First-principles data

LiRhSc<sub>2</sub> (Fm-3m) was studied in PET-OMAD-S (machine-learned potential), where its K<sub>0</sub> equals 88 GPa.

niobium(IV) oxide (NbO<sub>2</sub>) (I4<sub>1</sub>/amd) (-0.5% uniaxial strain parallel to [110]) was studied in r²SCAN, where its ⟨ε<sub>⊥</sub>⟩ equals 0.179 %.

AuAgSn (R3m) was studied in PBE, where its density of states N(E) averaged over approximately E<sub>F</sub> ± 0.2 eV equals 0.359 states/eV per atom.

W<sub>5</sub>Ge<sub>3</sub> (P6<sub>3</sub>/mcm) was studied in r²SCAN, where its volume equals 15.2 Å^3/atom.

AlScO<sub>3</sub> (Pm-3m) was studied in revPBE, where its K<sub>0</sub> equals 191 GPa. As measured, AlScO3 (Pnma) has a bulk modulus of 218 GPa (isothermal equation of state from diffraction to 5.2 GPa).

LaBiAl<sub>2</sub>O<sub>6</sub> (P4/nbm) was studied in PBE (remark: doubtful: it includes the strain energy of another functional's geometry), where its E − E(I-42m ordering) equals 3.687 meV per atom.

titanium orthosilicate (TiSiO<sub>4</sub>) (Cmmm) (-1.5% uniaxial strain parallel to [100]) was studied in rigid-ion Morse (force field), where its volume equals 9.3 Å^3/atom.

CoNi<sub>3</sub>GeSi<sub>3</sub> (Pm) was studied in PBEsol, where its volume equals 12.0 Å^3/atom.

Within Tersoff (force field), GeSi<sub>3</sub> (Cm) (-2% uniaxial strain parallel to [001]) is found to have an elastic strain energy of 2.458 meV per atom and a σ<sub>uniaxial</sub> (tensile > 0) of -1.730 GPa.

CoCu<sub>3</sub> (R-3m) was studied in PBEsol, where its density of states N(E) averaged over approximately E<sub>F</sub> ± 0.2 eV equals 0.663 states/eV per atom, its ⟨v<sub>F</sub>⟩ equals 4.226 10⁵ m/s, its spin polarisation of the electronic states near the Fermi level equals -50.65 % and its maximum atom-resolved spin moment equals 1.579 μ_B.

Within LDA, TaVTe<sub>2</sub> (R-3m) is found to have a density of states N(E) averaged over approximately E<sub>F</sub> ± 0.2 eV of 1.213 states/eV per atom and a ⟨v<sub>F</sub>⟩ of 3.097 10⁵ m/s.

Within r²SCAN, Ag<sub>2</sub>CuSn (P2<sub>1</sub>/m) is found to have a volume of 17.3 Å^3/atom.